{"formula": "HoPt3", "sg": "Pm-3m", "xc": "revPBE+D3", "formation energy [eV per atom]": -1.03}
{"formula": "wurtzite CdS", "xc": "PBEsol", "volume [Å3/atom]": 24.7, "measured": "volume 25.12 Å³/atom (diffraction)"}
{"formula": "BaFeSi4O10", "sg": "P4/ncc", "xc": "r2SCAN", "spin magnetic moment of Fe [μ_B]": 3.42}
{"formula": "orthorhombic EuF3", "xc": "r2SCAN", "unit-cell parameter a [angstrom]": 6.640, "lattice parameter b [angstrom]": 7.017, "lattice parameter c [angstrom]": 4.368, "measured": "a = 6.616, b = 7.013, c = 4.392 Å (diffraction, on the paper's own axes)"}